{"compound": "PbTaO4", "space_group": "P63/mmc", "method": "r2SCAN+rVV10", "cell volume per atom [Å^3/atom]": 12.3}
{"compound": "Nb2B3", "space_group": "Cmcm", "method": "PBE", "cell volume per atom [Å^3/atom]": 10.1}
{"compound": "Li2Cu2In", "space_group": "P41212", "method": "r²SCAN", "cell volume per atom [Å^3/atom]": 14.1}
{"compound": "Ac3Pd4Bi", "space_group": "P-6", "method": "PBE", "cell volume per atom [Å^3/atom]": 26.9}
{"compound": "YGe2", "space_group": "P6/mmm", "method": "PBE", "cell volume per atom [Å^3/atom]": 22.0}
{"compound": "MgInGaTe4", "space_group": "R3m", "method": "r2SCAN+rVV10", "cell volume per atom [Å^3/atom]": 32.2}
{"compound": "Li2Mn2(SO4)3", "space_group": "Fmm2", "method": "r²SCAN", "cell volume per atom [Å^3/atom]": 11.4}
{"compound": "Li3BAs2Se8", "space_group": "P-4", "method": "r²SCAN", "cell volume per atom [Å^3/atom]": 23.4}
{"compound": "copper(II) bromide", "space_group": "I-42d", "method": "r2SCAN+rVV10", "cell volume per atom [Å^3/atom]": 26.9, "lab value": "CuBr2 (C2/m): volume = 25.58 Å³/atom (293 K, diffraction)"}
{"compound": "WMnP", "space_group": "Pnma", "method": "r²SCAN", "cell volume per atom [Å^3/atom]": 12.6}
{"compound": "CsHg4Cl5", "space_group": "P4/nmm", "method": "r2SCAN+rVV10", "cell volume per atom [Å^3/atom]": 28.9}
{"compound": "NH4Se2Cl3", "space_group": "P-1", "method": "r2SCAN+D4", "cell volume per atom [Å^3/atom]": 18.4}